the study of adsorption in HSE06+D4 (starting from r²SCAN's structures) gives the (20-1) surface of Li5Cu7 (C2/m) (remark: on one of two sides that nearly tie) a H adsorption energy (HSE06+D4) of -0.51 eV and a HSE06+D4 adsorption energy difference (H minus S) of 2.30 eV. r2SCAN gives cubic Mg16CdAl12 (I-43m) a ρ_calc of 2.38 g cm⁻³, an energy above the convex hull of competing phases of 28 meV/atom, an E_coh per atom of 2.46 eV atom⁻¹ and a N(E_F) of 0.31 per eV per atom. HSE06 gives BaCa2O3 (P-3m1) a computed band gap of 3.86 eV. the study of a defect (r²SCAN, against HSE06's band edges) predicts that Pd on Ag's site in Ag3NSeO3 (R3c) has a ΔE_f of the defect at midgap under optimal growth conditions for its formation of 1.16 eV. r²SCAN+rVV10 gives B8 aluminum arsenide a volume of 17.9 A^3/atom. In experiments on AlAs (F-43m), the volume is 22.67 Å³/atom (diffraction). r2SCAN predicts that orthorhombic Mg2TiIr3 (Cmmm) has an E_form of -0.71 eV atom⁻¹. r²SCAN+rVV10 predicts that monoclinic BaSn3S4 (Pm) has a rigidity modulus of 23 GPa and a Young's modulus (Y) of 57 GPa. r2SCAN gives the (1 1 1) surface plane of tetragonal GdTe2 (gadolinium ditelluride) (P4/nmm) a vacuum work function of 4.43 eV. r2SCAN gives the (2-1-11) surface of Ta6CN2 (P-31m) a vacuum work function of 4.61 eV. r2SCAN gives a dilute Ge solute in cubic W7Mo (Im-3m) a Ge solution energy E_sol of 0.93 eV, a solution energy of Ge at the solubility limit of 1.51 eV and a ΔV per Ge atom of -1.5 Å^3. r²SCAN+rVV10 gives the (21-31) surface plane of rhombohedral mercury (remark: perhaps lowered by a distortion) a surface formation energy of 0.50 J m⁻². r2SCAN predicts that CoPd2Te2 (Ibam) (remark: the magnetic order is undecided) has a largest atomic magnetic moment of 0.43 μ_B, a magnetic polarization J of 0.00 T, an absolute spin polarisation at the Fermi level of 0.00 % and a magnetic energy difference ΔE = E_other − E_FM (lowest-energy other order) of -1 meV per magnetic atom. r²SCAN+rVV10 gives monoclinic AlI3Cl6 (C2/c) a rigidity modulus of 5 GPa and a Young's modulus (Y) of 13 GPa. HSE06 predicts that tetragonal ThNI (thorium nitride iodide) (P4/nmm) has a computed minimum direct band gap of 3.73 eV. r2SCAN predicts that orthorhombic MgFe48Sn15 (Fmm2) has a computed band gap of 0.00 eV. r²SCAN+rVV10 gives the (001) surface of Y2Te2S (Fddd) a VBM depth below vacuum of 5.29 eV. HSE06 predicts that zircon-type neodymium chromate(V) has an E_form of -2.55 eV atom⁻¹. r²SCANh gives NaV3O7 (P1) a largest atomic magnetic moment of 1.46 μ_B, a magnetic polarization J of 0.00 T and a magnetic energy difference ΔE = E_other − E_FM (lowest-energy other order) of -4 meV per magnetic atom. the study of doping limits (r²SCAN, against HSE06's band edges) gives cubic GaAl3P4 (P-43m) an n-type doping limit below the conduction band minimum of -0.66 eV and a p-type Fermi level limit above E_v of -0.13 eV. r2SCAN gives rhombohedral ZrTaC2 (R-3m) an E_form of -0.89 eV atom⁻¹. r2SCAN gives the (010) surface of Ba4Cu (Cmce) a surface formation energy of 0.29 J m⁻². r²SCAN+rVV10 gives cubic CdZn7Se8 (F-43m) a ρ_calc of 5.38 g cm⁻³, an energy above the convex hull of competing phases of 11 meV/atom and an E_coh per atom of 2.96 eV atom⁻¹. r2SCAN gives the (0001) surface plane of hexagonal Er5Ge3N (P63/mcm) a surface formation energy of 1.38 J m⁻². r2SCAN predicts that tetragonal Sc4AsSe3 (I4/mmm) has a ρ_calc of 5.00 g cm⁻³, an energy above the convex hull of competing phases of 11 meV/atom, an E_coh per atom of 5.11 eV atom⁻¹ and a N(E_F) of 0.45 per eV per atom.